First-principles data

compound, symmetry, case, theory, remark, result, expt.
orthorhombic V3Ta3Sb2, Pmm2, -, WC, doubtful, density of states within about 0.2 eV of the Fermi level 0.509 states/eV per atom, -
orthorhombic TiZrHf2O8, Pmm2, -, DFT-PBEsol, -, formation energy -3.35 eV/atom, -
In8Se5S3, Pm, -, PET-OMat-S+D3(BJ) (machine-learned potential), without LO-TO splitting, highest zone-center phonon frequency 277 cm-1, -
Al2Ga2P3As, Pm, -, r²SCAN+D4, -, hole mass (harmonic mean over directions) 0.329 m_e, -
rhombohedral Ca2O, R-3m, -, DFT (LDA), -, volume 20.1 Å³/atom, -
orthorhombic NbTaSc2O8, Pnc2, -, MACE-MPA-0 (machine-learned potential), -, bulk modulus 186 GPa, -
rhombohedral Ge3Bi2Te6, R3m, "(0001)-plane biaxial strain: +1%, cell clamped out of plane", r²SCAN+rVV10, -, "density of states within about 0.4 eV of the Fermi level 0.230 states/eV per atom; energy relative to the unstrained cell 1.576 meV/atom; mean in-plane stress, positive in tension 0.906 GPa", -
rock-salt VO, -, -, DFT-PBEsol, -, density of states within about 0.4 eV of the Fermi level 0.649 states/eV per atom; largest spin moment on one atom 1.803 μB, -
tetragonal SnMn, P4/mmm, -, DFT-PBE, -, density 7.706 g/cm³; mean distance to the nearest neighbour 2.940 Å; lattice constant a 3.074 Å; lattice constant c 3.960 Å; mean distance from the Sn site to its 12 nearest neighbours 2.985 Å, -
hexagonal MnTe, P6_3/mmc, +1% (0001) biaxial strain, DFT-r2SCAN, -, largest spin moment on one atom 4.123 μB, "MnTe (P63/mmc): ordered moment = 4.62 μB (for Mn, at 2 K, by neutron diffraction, on a single crystal)"
tetragonal Al2NiNb, I-4m2, -, DFT-PBE, -, volume 14.8 Å³/atom, -
SrCaTiZrO6, F-43m, -, DFT-r2SCAN, -, volume 12.9 Å³/atom, -
Hf2Li, I4/mmm, -, DFT (LDA), -, lowest optical phonon at the zone centre (negative if imaginary) 127.0 cm⁻¹, -
monoclinic Ni2SrS3O9, P2_1, -, PBE+U, -, lattice constant a 8.527 Å; lattice constant b 5.062 Å; lattice constant c 10.40 Å; β of the conventional cell 109.3 °, -
SnZrO3, Pm-3m, on the lattice of PbZrO3, DFT-PBEsol, -, mean distance to the nearest neighbour 2.242 Å; mean distance from the Sn site to its 12 nearest neighbours 2.928 Å, -
tetragonal WNbTaC3, I4mm, -, DFT-PBE, -, "density of states within about 0.2 eV of the Fermi level 0.396 states/eV per atom; Drude plasma energy (mean over directions) 7.019 eV; Drude plasma energy (in the basal plane) 7.775 eV; Drude plasma energy (along c) 5.185 eV; resistivity times mean free path, ρλ (mean over directions) 7.237 10⁻¹⁶ Ω m²; resistivity times mean free path, ρλ (in the basal plane) 6.195 10⁻¹⁶ Ω m²", -
monoclinic HfO2, P21/c, -, DFT-HSE06, -, theoretical band gap 5.69 eV, band gap = 5.7 eV (monoclinic)
brookite TiO2, Pbca, -, DFT-PBEsol, -, lattice constant a 5.127 Å; lattice constant b 9.186 Å; lattice constant c 5.450 Å; density 4.133 g/cm³; mean distance to the nearest neighbour 1.883 Å; shortest distance from O to its first shell of neighbours 1.865 Å, "a = 5.145, b = 9.184, c = 5.447 Å (diffraction, on the paper's own axes), density = 4.12 g/cm³ (brookite, X-ray)"
tetragonal TlCr2, I4/mmm, +3% (001) biaxial strain, DFT-PBE, -, "density of states within about 0.2 eV of the Fermi level 1.048 states/eV per atom; mean Fermi velocity 2.725 10⁵ m/s; energy relative to the unstrained cell 15.89 meV/atom; mean in-plane stress, positive in tension 5.723 GPa", -
antiperovskite Co4N, -, -, DFT-PBEsol, -, volume 9.9 Å³/atom, -
monoclinic Mo2TiWTe8, Pm, -, DFT (LDA), -, density of states within about 0.4 eV of the Fermi level 0.442 states/eV per atom, -
MgZn2O3, R3, +1.6% biaxial strain in the (0001) plane, rigid-ion Morse (force field), -, "energy relative to the unstrained cell 2.636 meV/atom; mean in-plane stress, positive in tension 2.101 GPa", -
GaAlN2, P3m1, -, DFT-HSE06, -, theoretical smallest direct gap 3.909 eV, -
monoclinic ordered Ge1.5Si1.5N4, C2, -, PET-OMAD-S (machine-learned potential), -, shear modulus (Hill average) 119.0 GPa; Young's modulus (Hill average) 302.8 GPa, -
NaMgAs, P4/nmm, -1.5% uniaxial strain along [100], PET-OMat-S+D3(BJ) (machine-learned potential), -, "energy relative to the unstrained cell 1.178 meV/atom; uniaxial stress, positive in tension -1.143 GPa", -
rhombohedral ordered Sn0.2Si0.8C, R3m, -1.6% [1-100] uniaxial strain, DFT-PBEsol, -, theoretical band gap 0.35 eV, -
zinc-blende GaAs, F-43m, +2% biaxial strain in the (001) plane, DFT-r2SCAN, -, volume 23.2 Å³/atom, unstrained GaAs (F-43m): volume = 22.59 Å³/atom (diffraction)
tetragonal NbZrBa2O6, P4/mmm, -, SevenNet-0 (machine-learned potential), -, lowest optical phonon at the zone centre (negative if imaginary) 69.99 cm⁻¹, -
rhombohedral BiSb3Pb4O14, R-3m, -, MACE-MPA-0+D3(BJ) (machine-learned potential), without LO-TO splitting, highest zone-center phonon frequency 606 cm-1, -
tetragonal AlTlF4, I4/mcm, -, DFT-PBEsol, -, lattice constant a 5.095 Å; lattice constant c 12.72 Å; density 6.180 g/cm³; mean distance to the nearest neighbour 1.988 Å; shortest distance from F to its first shell of neighbours 1.786 Å; longest distance from F to its first shell of neighbours 1.833 Å, "a = 5.142, c = 12.807 Å (diffraction); AlTlF4 (tetragonal, P4/mmm): density = 6.09 g/cm³"
TiSiO4, P-3m1, at 8 GPa, GLLB-SC, -, mean electron effective mass 1.51 m_e, -
tetragonal SnZrPb2O6, P4/mmm, P = 16 GPa, DFT-r2SCAN, -, hole mass (harmonic mean over directions) 0.481 m_e, -